Task: estimate the GGA-PBE result for KCo4Ge2 (I4/mcm).
Answer: net spin moment 0.74 μ_B/atom

Task: estimate the DFT-LDA result for ordered Mg0.5Zn0.5O (P4/mmm) (under biaxial strain of -0.75% in the (001) plane).
Answer: volume 9.3 Å3/atom

Q: What does GGA-PBE give for Y2FeSi2 (C2/m)?
A: The ΔE_f is -0.72 eV per atom.

Q: What does GGA-PBEsol give for PdNiGe2 (Pmn2_1)?
A: The unit-cell parameter a is 3.518 Å, the b-axis length is 5.537 Å, the unit-cell parameter c is 5.979 Å, the density is 8.850 g/cc, the average nearest-neighbor distance is 2.406 Å and the min. Pd–1NN distance is 2.398 Å.

Task: estimate the GGA-PBEsol result for tetragonal BaTiO3 (P4mm).
Answer: calculated minimum direct band gap 2.167 eV
In experiments on it, the smallest direct gap is 3.05 eV (tetragonal, single crystal, 298 K, from k^2 extrapolation, optical absorption edge).

Q: What does revTPSS give for W4SeTe7 (P3m1) (-3% uniaxial strain along [1-100])?
A: The calculated bandgap energy is 0.61 eV.

Q: What does r²SCAN give for InPO4 (P3_121) (shear strain of +1.5% between the [1-100] and [11-20] directions)?
A: The CBM effective mass is 0.49 m_e.

Q: What does GGA-PBEsol give for Ni2Si (P-62m) (on the lattice of Pt2Si)?
A: The density of states within about 0.2 eV of the Fermi energy is 0.378 states/eV per atom.

Task: estimate the DFT-LDA result for PbSn4Te5 (I4/mmm).
Answer: volume 31.2 Å3/atom

Q: What does PW91+U give for a sheet of Cu2WS4 (+1% in-plane uniaxial strain perpendicular to the shortest lattice vector)?
A: The ionization potential is 5.96 eV.

Q: What does DFT-LDA give for Mg2SnSiO6 (R3) (-1.5% uniaxial strain along [0001]) (remark: doubtful)?
A: The directionally averaged hole effective mass (harmonic mean) is 2.268 m_e.

Q: What does GGA-PBE give for AgYO2 (R-3m)?
A: The one-third of the trace of the high-frequency dielectric tensor is 5.441, the static refractive index n(0) averaged over directions is 2.333 and the signed birefringence (n_ε − n_ω) is -0.019.

Task: estimate the r²SCAN result for ordered In0.5Ga0.5N (R-3m) (remark: doubtful).
Answer: static ε_r 46.8

Q: What does GGA-PBE give for Cd4SSeTe2 (Pm) (at 1 GPa) (remark: doubtful: the gap is so narrow that the bands may be crossed or inverted)?
A: The calculated minimum direct band gap is 0.132 eV.

Q: What does MACE-MPA-0 (machine-learned potential) give for A15 Mo3Ga (Pm-3n) (under biaxial strain of +2.25% in the (001) plane)?
A: The elastic strain energy is 21.65 meV/atom and the mean in-plane stress σ_∥ (positive = tensile) is 9.557 GPa.

Q: What does PET-OMat-S (machine-learned potential) give for α-CsPbI3 (Pm-3m)?
A: The volume is 52.3 Å3/atom.
In experiments on CsPbI3 (Pnma), the volume is 44.39 Å³/atom (293 K, diffraction).

Task: estimate the MACE-MPA-0 (machine-learned potential) result for Cd2SeTe (P3m1).
Answer: volume 33.5 Å3/atom

Task: estimate the PET-MAD-S 1.6 (machine-learned potential) result for BaPtSi3 (I4mm) (-1.5% axial strain along [001] at fixed cross-section) (remark: without LO-TO splitting).
Answer: ω_max(Γ) 347 cm^-1

Q: What does GGA-PBE give for ordered Zr0.5Ti0.5O2 (Pmn2_1) (under biaxial strain of -1% in the (001) plane)?
A: The volume is 19.2 Å3/atom.

Task: estimate the DFT-LDA result for Pb3CdS4 (R-3m) (under biaxial strain of +3% in the (0001) plane).
Answer: volume 23.8 Å3/atom

Q: What does r²SCAN give for Ba2InTaO6 (P4/mmm) (remark: doubtful)?
A: The directionally averaged hole effective mass (harmonic mean) is 0.655 m_e.

Task: estimate the optB86b-vdW result for TaW2MoS8 (Pmm2) (+2.4% uniaxial strain along [100]).
Answer: density of states within about 0.4 eV of the Fermi energy 0.220 states/eV per atom, elastic strain energy 6.475 meV/atom and uniaxial normal stress (compression negative) 4.679 GPa

Task: estimate the GGA-PBEsol result for Fe3AuAlB7 (Pm).
Answer: density of states within about 0.4 eV of the Fermi energy 0.358 states/eV per atom, electron spin polarization in an energy window around E_F 0.01 % and largest on-site spin moment 0.147 μB

Task: estimate the GGA-PBE result for Al2O3 (R3m) (ε_[0001] = +0.8%, uniaxial).
Answer: volume 9.4 Å3/atom
Measurements on unstrained Al2O3 (R-3c) find a volume of 8.49 Å³/atom (diffraction).